Simulation summary

compound; space group; system; observed; theory; calculated band gap [eV]
BeZn2SSe2; P3m1; -; -; PBE0; 3.73
orthorhombic Ca3SiO; Imma; -; band gap 0.87 eV (powder, diffuse reflectance); DFT-HSE06; 0.58
Al3SbAs2; P3m1; +2.25% shear strain between [11-20] and [1-100]; -; HSE06@PBE; 1.13
tetragonal FeCu3Co4Mn4Ni4; I4mm; at 5 GPa; -; DFT-r2SCAN; 0.00
PdNiGe2; Pmn21; +3.6% biaxial strain in the (001) plane; -; DFT-PBEsol; 0.00
rhombohedral TiSiC2; R3m; -; -; PBE0; 2.75
trigonal ordered HfSSe0.5Te0.5; P3m1; on the lattice of Mo2S2SeTe; -; rev-vdW-DF2; 0.00
cubic perovskite SrTiO3; -; +1.5% uniaxial strain along [001], other dimensions held; unstrained SrTiO3 (Pm-3m): band gap 3.2 eV (powder, photoelectrochemical photocurrent spectrum); r²SCAN0; 4.19